PbSrHf2O6 (space group P4mm)
functional: DFT (r2SCAN)
remark: doubtful: it includes the strain energy of another functional's geometry
enthalpy of formation: -3.17 eV/atom

LiInSn2O6 (space group Pmm2)
functional: DFT (PBEsol)
enthalpy of formation: -1.58 eV/atom

NbZrO4 (space group P-4m2)
functional: DFT-LDA
remark: doubtful: it includes the strain energy of another functional's geometry
enthalpy of formation: -3.33 eV/atom

Ga5BAs6 (space group P3m1)
functional: DFT (r2SCAN)
enthalpy of formation: -0.29 eV/atom

Sn5Ge11 (space group Pm)
functional: PET-OMat-S (machine-learned potential)
enthalpy of formation: 0.06 eV/atom

BaSrTi2O6 (BST50) (space group Fm-3m)
functional: MACE-MPA-0+D3(BJ) (machine-learned potential)
enthalpy of formation: -3.35 eV/atom

TiNiSi (space group P-62m)
functional: DFT (PBEsol)
enthalpy of formation: -0.87 eV/atom

AgReO4 (space group I41/a)
functional: DFT (r2SCAN)
enthalpy of formation: -1.41 eV/atom
measured: formation enthalpy -176 kcal/mol (298 K)

Bi3SbSeTe5 (space group Cm)
functional: DFT (PBEsol)
enthalpy of formation: -0.23 eV/atom

Fe3SSe2 (space group P-3m1)
functional: DFT-LDA
remark: doubtful: it includes the strain energy of another functional's geometry
enthalpy of formation: -0.16 eV/atom

NiPt (space group R-3m)
functional: DFT (PBEsol)
enthalpy of formation: -0.05 eV/atom
measured: NiPt (P4/mmm): formation enthalpy -19 kJ/mol (298 K, calorimetry)

Zr2Nb2Cr5Mn3 (space group P63/mmc)
functional: DFT (PBE)
enthalpy of formation: -0.07 eV/atom

VCr2Sn (space group Fm-3m)
functional: WC
remark: doubtful: it includes the strain energy of another functional's geometry
enthalpy of formation: 0.09 eV/atom

KTiOSe (space group Pmm2)
functional: DFT-LDA
enthalpy of formation: -1.77 eV/atom

Li6CoBi2 (space group P-62m)
functional: DFT (PBEsol)
enthalpy of formation: -0.08 eV/atom

Mn2FePt3 (space group Cmmm)
functional: DFT-LDA
enthalpy of formation: -0.12 eV/atom